First-principles data

We ran DFT-r2SCAN on ZnCo4O7 (space group C2/c) and found that its max. atomic spin moment ms is 2.840 μ_B.
We ran DFT-r2SCAN on BaLaFe2O5 (space group Pmma) and found that its max. atomic spin moment ms is 3.890 μ_B.
When a 2D slab of VS2 (lattice fixed to that of TaS2) is calculated with WC, the max. atomic spin moment ms is 0.929 μ_B.
When Mg2CoBiO6 (space group Cmcm) is calculated with DFT-r2SCAN, the max. atomic spin moment ms is 2.350 μ_B.
When K2Ni3Si5O14 (space group #2) is calculated with PBE+U, the max. atomic spin moment ms is 1.780 μ_B.
When a 2D slab of CoCl2 (+2% in-plane uniaxial strain perpendicular to the shortest lattice vector) is calculated with DFT-PBE, the max. atomic spin moment ms is 2.468 μ_B, the energy relative to the unstrained structure is 1.065 meV/atom and the uniaxial stress (tension positive) is 0.625 N/m.
When LiBi5V4O18 (space group #8) is calculated with DFT-r2SCAN, the max. atomic spin moment ms is 0.000 μ_B.
We ran DFT-PBEsol on CuRh2O4 (space group #227) ((001) plane strained biaxially by +0.5%) and found that its max. atomic spin moment ms is 0.208 μ_B, its energy relative to the unstrained structure is 0.066 meV/atom and its half-trace of the in-plane stress tensor (compression negative) is 0.334 GPa. In experiments on unstrained CuRh2O4 (tetragonally distorted spinel, I41/amd), the ordered moment is 0.56 μB (powder, for Cu, 4 K, neutron scattering).
When brucite-type H2NiO2 is calculated with DFT-HSE06, the max. atomic spin moment ms is 1.739 μ_B. Measurements on H2NiO2 (P-3m1) find an ordered moment of 2 μB (beta, brucite type, powder, for Ni, neutron diffraction).
We ran DFT-r2SCAN on SrMn2As2 (space group #164) ((0001) plane strained biaxially by +1.6%) and found that its max. atomic spin moment ms is 4.112 μ_B. When unstrained SrMn2As2 (trigonal CaAl2Si2-type, P-3m1) is measured, the ordered moment is 3.6 μB (for Mn, neutron diffraction).
When Cu2FeSnS4 (space group #42) is calculated with DFT-r2SCAN, the max. atomic spin moment ms is 3.237 μ_B.
When CrFe2F9 (space group #164) is calculated with PBE+U, the max. atomic spin moment ms is 4.430 μ_B.